Pt3NiSi4 (space group Pm), -0.5% biaxial strain in the (001) plane
functional: DFT-PBE
atomic volume: 14.5 Å^3/atom

Mg2Cl3Br (space group #156)
functional: GW (G₀W₀@PBE)
calculated smallest valence-to-conduction band gap at the same k-point: 7.005 eV

Ga2TeSe (space group #187), at 4 gigapascals
functional: HSE06@PBE
calculated smallest valence-to-conduction band gap at the same k-point: 1.029 eV
measured: GaTe0.5Se0.5 (alloy, monoclinic, C2/m): band gap = 1.8 eV (nanostructure, photoluminescence)

SnGe5 (space group #12), (001) biaxial strain, ε = -1%
functional: DFT-PBE
strain energy: 1.944 meV/atom
average in-plane normal stress (+ tensile, − compressive): -1.077 GPa

FePtNi3 (space group I4mm), +2% biaxial strain in the (001) plane
functional: DFT-PBE
electronic density of states near the Fermi level (within about 0.2 eV): 1.427 states/eV per atom
DOS spin polarization near E_F: -69.55 %
largest on-site spin moment: 2.787 Bohr magnetons
strain energy: 6.486 meV/atom
average in-plane normal stress (+ tensile, − compressive): 3.848 GPa

Sc3AlGaN5 (space group #44), (010) biaxial strain, ε = +2.25%
functional: DFT-PBE
strain energy: 12.56 meV/atom
average in-plane normal stress (+ tensile, − compressive): 8.006 GPa

zinc-blende ZnS, (110) biaxial strain, ε = -0.75%
functional: PBEsol+D3(BJ)
atomic volume: 18.9 Å^3/atom
measured: unstrained ZnS (F-43m): volume = 19.09 Å³/atom (diffraction)

NaCoZr2F11 (space group #12), uniaxial strain ε = +2% along [010]
functional: PET-OMat-S (machine-learned potential)
atomic volume: 14.9 Å^3/atom
measured: unstrained NaCoZr2F11 (C2/m): volume = 13.98 Å³/atom (293 K, diffraction)